First-principles data

At the LDA level, a (0001)-oriented surface of YF₃ (yttrium fluoride) (P3̄c1, No. 165) (10.4-Å-thick slab) (remark: doubtful: it includes the strain energy of another functional's geometry) shows a surface energy of 0.76 J/m². According to mBJ, Si_Ge (9-fold site) in Ta₄Pt₅Ge₅ (tantalum platinum germanide) (P1, No. 1) (1/10 substitution) has a calculated widest gap near the Fermi level of 1.177 eV and a calculated gap between filled and empty levels of 1.177 eV. According to PBEsol+DMFT, Au_Ag (site 2 of 3) in Co₅Ag₃ intermetallic (P3m1, No. 156) (x_Au = 16.7%) has a largest lasting moment of a d shell in the paramagnet of 1.641 μB and a largest instantaneous moment of a d shell of 1.882 μB. According to PET-MAD-S 1.6 (machine-learned potential), a neutral Au interstitial in La2Pd4AuSb3 (P-4m2) (30-atom cell, from the pure elements) has a defect formation energy of 1.04 eV. According to HSEsol, a (110)-oriented surface of TiNbSi₄ (titanium niobium silicide) (C2/m, No. 12) (10.2-Å-thick slab) has a calculated band gap of 0.00 eV. At the PBEsol+DMFT level, Ag substituting for Ni (next to 4 Fe, 4 Ni and 4 Zn) in FeNi4Zn3 (P4/mmm) (25% Ag) shows a largest lasting moment of a d shell in the paramagnet of 2.561 μB and a largest instantaneous moment of a d shell of 2.761 μB. At the HISS level, In_Co× (9-fold site) in La₃Co₂In₄ intermetallic (P3, No. 143) (simulation box of 27 atoms) shows a density of states within about 0.4 eV of the Fermi level of 0.490 states/eV per atom. According to HSE06, a (101)-oriented surface of Zr₄CuGa intermetallic (P4/mcc, No. 124) (4.1-Å-thick slab) has a calculated band gap of 0.00 eV. At the HSE06 level, AuIn₂ intermetallic (I4/mcm, No. 140) shows a volume of 22.3 Å³ per atom. In experiments on AuIn2 (Fm-3m), the volume is 22.91 Å³/atom (diffraction). According to HSE06, a (001) film of Pd3AuSn (about 9 Å thick (on the ordered crystal's own axes), with Ag for the outermost Sn) has a density of states within about 0.2 eV of the Fermi level of 0.298 states/eV per atom. At the PBEsol level, Ta₅Nb₂Co₆ intermetallic (R3̄m, No. 166) shows a bulk modulus of 245 GPa. According to PBEsol, Rh_Si× in Mg₃RhAl₃Si₂ (magnesium rhodium aluminum silicide) (P31m, No. 157) (simulation box of 54 atoms) (remark: doubtful) has a density of states within about 0.4 eV of the Fermi level of 0.322 states/eV per atom. According to r2SCANh, MgZnHf₂N₄ (magnesium zinc hafnium nitride) (C2, No. 5) (remark: doubtful: it includes the strain energy of another functional's geometry) has an energy of mixing from ZnHfN2 and MgHfN2 in the I-42d structure of 0.769 meV/atom. According to rev-vdW-DF2, Ti₆SiC₂F₆ (P3̄1m, No. 162) has an energy of formation of -2.05 eV per atom. At the PBEsol level, Eu4Zn7CuGa8 (I-42m) (remark: not the ground state) shows a net moment of 1.38 μB per atom. According to r2SCAN, Ag₂SbAsSe₂ (Pmn2₁, No. 31) has a density of 5.736 g/cm³, a mean distance to the nearest neighbour of 2.519 Å, a lattice constant a of 4.179 Å, a lattice constant b of 12.60 Å, a lattice constant c of 6.273 Å and a mean distance from Sb to its 4 nearest neighbours of 2.691 Å. According to PBEsol, a (112̄0)-oriented surface of CsTlTe (cesium thallium telluride) (P3m1, No. 156) (7.5-Å-thick slab) has an electron affinity of 2.45 eV. At the r2SCAN level, a neutral S vacancy (site 1 of 3) in Zn6S5Se (C222) (24-atom cell, from the pure elements) shows a defect formation energy of 4.13 eV. According to PBEsol, AuInSb (P3m1) has a density of states within about 0.4 eV of the Fermi level of 0.488 states/eV per atom. According to HSE06, a neutral Al-on-Co antisite (site 1 of 2) in Co2NiAl (I-4m2) (32-atom cell, from the pure elements) (remark: doubtful: it includes the strain energy of another functional's geometry) has a defect formation energy of 0.02 eV. At the LDA level, V_Pb× in Pb₂CdSnSe₄ (lead cadmium tin selenide) (R3̄m, No. 166) (simulation box of 32 atoms) shows a calculated gap between filled and empty levels of 0.121 eV. At the r2SCAN level, Se_S× (site 3 of 9) in a sheet of HfSn₄S₉Se (30-atom cell, chemical potentials of the pure elements) shows a defect formation energy of 0.24 eV. At the HSE06 level, a (100)-oriented surface of SrZn₃ intermetallic (Pmmn, No. 59) (6.4-Å-thick slab) shows a work function of 2.06 eV. According to PBEsol+DMFT, Hf substituting for Zn in LiNbO3-type ZnTiO3 (R3c) (1 in 8) (remark: doubtful: the result may have an error that comes from the set-up or the analysis) has a largest lasting moment of a d shell in the paramagnet of 0.073 μB and a largest instantaneous moment of a d shell of 1.128 μB.